monoclinic Ag1 P2(001) surface (P2₁/c) (14.2 Å film) was studied in HSE06@PBE (remark: doubtful: the step to a band edge, which was taken from another method's bands, may not hold here), where its calculated band gap Eg equals 0.5 eV.
The (11-20) surface of GaAlN2 (P3m1) (4.8 Å film) was studied in HSE06@PBE, where its calculated band gap Eg equals 2.7 eV.
Within DFT (LDA), the (110) surface of HfZrC2 (P4/mmm) (4.7 Å film) is found to have a calculated band gap Eg of 0.0 eV.
Within DFT-HSE06, trigonal Hf1 O8 Ti3 (P3m1) is found to have a calculated band gap Eg of 5.0 eV.
Within DFT-PBEsol, a (111) film of ScPt3 (about 9 Å thick, with La for the outermost Sc) is found to have a calculated band gap Eg of 0.0 eV.
Within GFN1-xTB (tight binding), Ge2Si5C5 (Cm) is found to have a calculated band gap Eg of 0.0 eV.
Within DFT-PBE, rhombohedral Br2 Cl3 Li5(11-20) surface (R-3m) (7.2 Å film) is found to have a calculated band gap Eg of 4.8 eV.
Within r2SCAN+D3(BJ), the (110) surface of γ-CuI (F-43m) (10.6 Å film) is found to have a calculated band gap Eg of 2.0 eV. Measurements on bulk CuI (F-43m) find a band gap of 2.95 eV.
Within HSE06@PBE, a 2D sheet of rhombohedral Ga1 In1 S1 Se1 (R3m) (1 layer) is found to have a calculated band gap Eg of 2.7 eV.
Within vdW-DF-cx, AuCd-type MoIr(001) surface (14.4 Å film) is found to have a calculated band gap Eg of 0.0 eV. Experimentally, bulk MoIr (Pmma) has a band gap of 0 eV (a metal, no gap).
cubic LuH₂ was studied in DFT-PBE, where its calculated band gap Eg equals 0.0 eV. In experiments on it, the band gap is 0 eV (cubic fluorite, metallic, no gap).
Within DFT-PBE, the (10-10) surface of SiC (P63/mmc) (5.0 Å film) (remark: doubtful: the gap is so narrow that the bands may be crossed or inverted) is found to have a calculated band gap Eg of 0.0 eV. As measured, bulk SiC (2H, P63mc) has a band gap of 3.3 eV (298 K, indirect, approximate).